DFT results

Calculations on triclinic KAlSi2S6 [P1] with hybrid DFT (HSE06) yield a calculated E_gap of 4.32 eV.

With DFT (r2SCAN), we obtain for hexagonal Mn2Ni3Ge3 [P6_3/mcm] a heat of formation of -0.20 eV/atom.

Calculations on orthorhombic Cs2AgAlC6 [Imm2] with DFT (r2SCAN) yield a net spin moment of 0.00 μB per atom.

With hybrid DFT (HSE06), we obtain for Ba4Bi2O [I4/mmm] a calculated smallest direct gap of 1.08 eV, a crystal density of 6.24 g/cm³ and an energy above the convex hull of competing phases of 6 meV per atom.

Calculations on tetragonal YNi2Ge2 [I4/mmm] (without spin polarization) with DFT (PBE) yield a bulk elastic modulus of 119 GPa.

With DD-r²SCANH with spin-orbit coupling, we obtain for Cs3Au3SbAs [R3m] a calculated E_gap of 1.96 eV.

Calculations on monoclinic HgPtO2 [P2_1/c] (without spin polarization) with r²SCAN+D4 yield a crystal density of 11.98 g/cm³.

With the learned potential PET-MAD, at its own relaxed structure and not DFT's, we obtain for tetragonal LiPdTe [P4/nmm] a volume after relaxation with a machine learning potential of 19.37 Å^3/atom, a formation energy from a machine learning potential at its own optimized geometries of -0.729 eV/atom and a ML-potential decomposition energy (negative if stable, all structures relaxed with the same potential) of 50 meV per atom.

With r²SCAN+U, we obtain for rhombohedral VReCl6 [R3] a heat of formation of -1.16 eV/atom.

With hybrid DFT (HSE06), we obtain for monoclinic SrAl2Se2S2 [C2] a calculated E_gap of 4.41 eV.

With hybrid DFT (HSE06), we obtain for Li2CeCl6 [P-31m] a calculated smallest direct gap of 3.22 eV.

With hybrid DFT (HSE06), we obtain for tetragonal LiTl4Cl5 [P4/m] a calculated E_gap of 3.43 eV.

Calculations on cubic cesium silver iron chloride [Fm-3m] with DFT (r2SCAN) yield a crystal density of 3.92 g/cm³, an energy above the convex hull of competing phases of -7 meV per atom and a cohesive energy (E_coh) of 3.23 eV/atom.

With hybrid DFT (HSE06), we obtain for corundum-type In2O3 [R-3c] a V/N of 12.7 Å^3/atom. Measurements on it find a volume of 12.61 Å³/atom (diffraction).

With optB86b-vdW, we obtain for tetragonal cesium tetrabromopalladate(II) [P4/mmm] a heat of formation of -1.23 eV/atom.

Calculations on orthorhombic Sc2Mo3Si4 [Pnma] with DFT (r2SCAN) yield a V/N of 15.5 Å^3/atom.

With r²SCAN+rVV10, we obtain for trigonal Mg2ZnP2 [P-3m1] a heat of formation of -0.63 eV/atom.

With DFT (r2SCAN), we obtain for chalcopyrite CaGeN2 an optical dielectric constant calculated with r2SCAN of 5.19.

Calculations on CsBiS2 [R-3m] with hybrid DFT (HSE06) yield a calculated smallest direct gap of 2.36 eV. In the lab, CsBiS2 (β, CsSbS2 type, P21/c) shows a band gap of 1.43 eV.

With DFT (r2SCAN), we obtain for Mn7PoO12 [Im-3] a V/N of 10.4 Å^3/atom.

Calculations on rhombohedral thallium bismuth selenide [R-3m] with r²SCAN+rVV10 yield a crystal density of 7.83 g/cm³, an energy above the convex hull of competing phases of 90 meV per atom and a cohesive energy (E_coh) of 2.99 eV/atom.

With diffusion Monte Carlo on cohesion (with LDA's fixed nodes, against r²SCAN+rVV10), we obtain for Li2ZrCl6 [R-3] a diffusion Monte Carlo correction to the cohesive energy of -0.04 eV/atom.

Calculations on chalcopyrite CuBS2 with hybrid DFT (HSE06) yield a calculated E_gap of 2.77 eV. As measured, CuBS2 (I-42d) has an optical gap of 3.61 eV (at an unstated temperature, by diffuse reflectance, on a powder).

Calculations on LuAsO4 [I41/amd] with DFT (r2SCAN) yield a heat of formation of -2.56 eV/atom.

With DFT (r2SCAN), we obtain for MnCuGe [F-43m] a modulus of rigidity (G) of 34.4 GPa and a modulus of elasticity in tension of 92.1 GPa.

Calculations on orthorhombic Zr2ICl5 [Amm2] with r²SCAN+rVV10 yield a crystal density of 3.46 g/cm³, an energy above the convex hull of competing phases of 13 meV per atom and a cohesive energy (E_coh) of 4.43 eV/atom.

Calculations on HfTa2O6 [P42/mnm] with DFT (r2SCAN) yield a V/N of 12.1 Å^3/atom.

With hybrid DFT (HSE06), we obtain for rhombohedral Li3MoO3F3 [R3] a calculated smallest direct gap of 5.75 eV.

Calculations on CaCr2O4 [Fd-3m] with r²SCAN+U yield a maximum local moment m_max of 2.50 μ_B, a saturation magnetization of 0.85 T and an energetic preference for ferromagnetism over the lowest-lying alternative ordering of 2 meV per magnetic atom. Measurements on CaCr2O4 (Pnma) find an ordered moment of 2.88 μB (for Cr, 1.5 K, neutron powder diffraction).

With DFT (r2SCAN), we obtain for hexagonal V3Cr2B12 [P6/mmm] a V/N of 7.9 Å^3/atom.

With DFT (r2SCAN), we obtain for cubic Sr2MgCoO6 [Fm-3m] a maximum local moment m_max of 1.41 μ_B, a saturation magnetization of 0.31 T, a magnitude of the spin polarisation of the Fermi-level density of states of 100 % and an energetic preference for ferromagnetism over the lowest-lying alternative ordering of 62 meV per magnetic atom.

With hybrid DFT (HSE06), we obtain for orthorhombic KNbWO6 [Ima2] a calculated E_gap of 4.67 eV.